How well do first-principles methods describe SmH2 (Fm-3m)?

Formation energy
- experiment: -187.4 kJ/mol, or -0.6474 eV/atom (formation enthalpy, single crystal, 298 K)
- experiment: -223.8 kJ/mol, or -0.7733 eV/atom (formation enthalpy)
- calculated, GGA-PBEsol: -0.644 eV/atom
- calculated, r²SCAN: -0.771 eV/atom
- calculated, MACE-MPA-0 (machine-learned potential): -0.735 eV/atom

Density
- experiment: 6.52 g/cm³
- calculated, r²SCAN: 6.53 g/cm³
- calculated, GGA-PBEsol: 6.247 g/cm³

Volume
- experiment: 12.95 Å³/atom (diffraction)
- calculated, GGA-PBEsol: 13.5 Å³/atom
- calculated, MACE-MPA-0 (machine-learned potential): 12.99 Å³/atom
- calculated, r²SCAN: 12.92 Å³/atom

Lattice constant a
- experiment: 5.375 Å (fluorite)
- calculated, GGA-PBEsol: 5.452 Å